Simulation summary

We ran DFT (r2SCAN) on Ta2Cu intermetallic (I4/mcm) and found that its second-highest principal plasma energy divided by the highest is 0.92, its solar absorptance of a flat surface is 39 %, its daylight transmittance at a film thickness of 200 nm is 0.00 %, its −Re(ε)/Im(ε) at a wavelength of 555 nm is 0.21, its power reflection coefficient at 555 nm is 59 % and its reflectance contrast between polarisations at 555 nm is 3 points.
When Zn2SnS4 (I-42m) is calculated with r²SCANh, of the electrons alone, at long wavelengths, the birefringence is 0.057 and the index of refraction is 2.311.
When SrSn3O4 (P-62c) is calculated with hybrid DFT (HSE06), the cell volume per atom is 18.2 Å^3/atom.
When the lanthanum bismuth oxide LaBiO3 (R3c) is calculated with DD-r²SCANH with spin-orbit coupling, the calculated band-gap energy is 4.52 eV.
We ran AMSET without the carriers' screening of phonons (r²SCAN's bands fitted to HSE06's, with spin-orbit coupling) on GaOF (Pmn21) and found that its Fröhlich scattering fraction for electrons in the impurity-free crystal at 600 K is 87 %, its n-type power factor anisotropy at 600 K (AMSET, best-axis peak over worst-axis value at the same doping) is 1.1, its n-type PF_max at 600 K (AMSET, best axis) is 1.3 μW/(cm K²), its σ (AMSET, ne = 10¹⁹ cm⁻³, T = 600 K) is 19 S/cm and its μe (n = 10¹⁹ cm⁻³, 600 K, AMSET) is 12 cm²/Vs.
When the calcium copper oxide CaCu2O3 (Pmmn) is calculated with r²SCAN+U, the ΔHf is -1.62 eV atom⁻¹.
We ran r²SCAN+rVV10 on CoSeCl (C2/m) and found that its net magnetization is 0.00 μ_B/atom.
We ran DFT (r2SCAN) on Ac6IrO12 (R-3) and found that its phonon mean free path at 50% cumulative lattice thermal conductivity at 300 K (BTE, r2SCAN) is 43.0 nm and its four-phonon scattering rate of heat-carrying phonons normalized to their total rate at 300 K (Boltzmann equation, r2SCAN functional) is 4.7 %.
We ran DFT (r2SCAN) on Cd2Si2As3P (C2) and found that its largest principal value of the r2SCAN BTE lattice thermal conductivity tensor at 300 K is 9.25 W m⁻¹ K⁻¹.
When the manganese boride Mn2B3 (Cmcm) is calculated with DFT (r2SCAN), the density ρ is 5.79 g/cm3, the energy above the convex hull of competing phases is 36 meV per atom, the cohesive energy is 5.36 eV atom⁻¹ and the DOS(EF) is 0.43 per eV per atom.
When Ti3Sn intermetallic (Pm-3m) is calculated with r²SCAN+rVV10, the cell volume per atom is 18.2 Å^3/atom.
We ran r²SCAN+rVV10, from the optical spectrum on In4S (I4/m) (wavelength: 193, thickness: 10) and found that its Drude plasma energy ħω_p is 6.46 eV.
When Y6Te2S(102) surface (P21/c) is calculated with DFT (r2SCAN), the work function φ is 3.32 eV.
When Hg2GeSiP4 (I-4) is calculated with r²SCANh, the total (electronic + ionic) dielectric constant is 15.8.
When the (100) facet of DyV2Fe10 intermetallic (Immm) is calculated with DFT (r2SCAN), the γ_surf is 2.30 J m⁻².
We ran Boltzmann equation in r²SCAN on the silver zinc gallium sulfide AgZnGaS3 (Cm) and found that its off-diagonal fraction κOD/κL at 300 K (BTE, r2SCAN) is 3.00 %, its anisotropy factor κ_lat(max)/κ_lat(min) at T = 300 K from the BTE with the r2SCAN meta-GGA is 1.44, its minimum over directions of the lattice thermal conductivity κl at 300 K from r2SCAN Boltzmann transport is 2.58 W m⁻¹ K⁻¹, its average phonon linewidth-to-frequency ratio at 300 K from the Boltzmann transport equation with r2SCAN is 2.80 % and its Tr(κL)/3 (r2SCAN, T = 300 K) is 3.15 W m⁻¹ K⁻¹.
When K2Ca2Si2O7 (P-31m) is calculated with DFT (r2SCAN), the bulk modulus B is 102 GPa.
We ran r²SCAN+rVV10 on the silver mercury oxide AgHgO2 (P21/c) and found that its net magnetization is 0.00 μ_B/atom.
When the (011) facet of strontium cadmium tungsten oxide Sr2CdWO6 (P21/c) is calculated with DFT (r2SCAN), the γ_surf is 1.09 J m⁻².
We ran DFT (r2SCAN) on CrB-type CoY and found that its net magnetization is 0.00 μ_B/atom. In experiments on CoY (amorphous), the saturation moment per atom is 0.3 μB (film, 4.2 K).
When the lanthanum indium oxide LaInO (P4/nmm) is calculated with r²SCAN, harmonic, the lowest zone-center optical phonon frequency from r2SCAN (imaginary modes shown as negative) is 43 cm-1, the maximum Γ-point phonon frequency ω_max (r²SCAN, no non-analytic term correction) is 424 cm-1, the ω_min at cell-doubling q-points (r2SCAN, negative if imaginary) is 12 cm-1 and the max. phonon freq. (r2SCAN) is 511 cm-1.
We ran hybrid DFT (HSE06) on the silver copper aluminum sulfide AgCuAl2S4 (I-42m) and found that its cell volume per atom is 19.9 Å^3/atom.
We ran DFT (r2SCAN) on the niobium aluminum boride Nb3AlB8 (P6/mmm) and found that its cell volume per atom is 9.1 Å^3/atom.
We ran r²SCAN+rVV10 on LiLu2Te3 (C2/m) and found that its ΔHf is -1.41 eV atom⁻¹.
We ran DFT (r2SCAN) on Sc6WO12 (R-3) and found that its density ρ is 4.98 g/cm3, its energy above the convex hull of competing phases is -10 meV per atom and its cohesive energy is 7.05 eV atom⁻¹.
We ran G0W0@r²SCAN on the sodium zirconium nitride NaZr3N4 (R-3m) and found that its hot-electron lifetime at 2 eV (G0W0) is 4.1 fs, its electron inelastic mean free path λ at 2 eV in the G0W0 approximation is 1.6 nm and its electron inelastic mean free path λ at 5 eV in the G0W0 approximation is 0.7 nm.
When chalcopyrite GaCuTe2(101) surface (I-42d) is calculated with r²SCAN+rVV10, the γ_surf is 0.57 J m⁻².
We ran phonons alone in r²SCAN, at 300 K on the yttrium germanide Y2Ge (Cmcm) (spin-orbit: if heavy) and found that its ρph(300 K) is 62.38 uOhm cm and its electronic mean free path ℓ at T = 300 K from r²SCAN, with any spin–orbit coupling correction included is 10.7 nm.
We ran DFT (r2SCAN) on CeIr2Ge2 (P4/nmm) and found that its cell volume per atom is 18.2 Å^3/atom. Measurements on it find a volume of 18.14 Å³/atom (diffraction).
We ran hybrid DFT (HSE06) on GeV3O9 (Cc) (remark: without scattering by spins) and found that its aa component of the lattice thermal conductivity tensor at 300 K (phonon Boltzmann equation, DFT-HSE06) is 2.19 W m⁻¹ K⁻¹, its κph,b (300 K, HSE06 BTE) is 1.84 W m⁻¹ K⁻¹, its κL,c (300 K, BTE, HSE06) is 1.95 W m⁻¹ K⁻¹, its isotopically pure mean κL at 300 K (HSE06, BTE) is 2.06 W m⁻¹ K⁻¹ and its κL along the highest-κL direction (BTE, HSE06, 300 K) is 2.39 W m⁻¹ K⁻¹.
We ran DFT (r2SCAN) on the gallium selenide Ga11Se16 (P-4m2) and found that its density ρ is 5.50 g/cm3, its energy above the convex hull of competing phases is 155 meV per atom, its cohesive energy is 3.20 eV atom⁻¹ and its DOS(EF) is 0.12 per eV per atom.
We ran DFT (r2SCAN) on the thulium palladium germanide Tm3Pd4Ge4 (Immm) and found that its elastic shear modulus is 65 GPa and its Young's modulus is 167 GPa.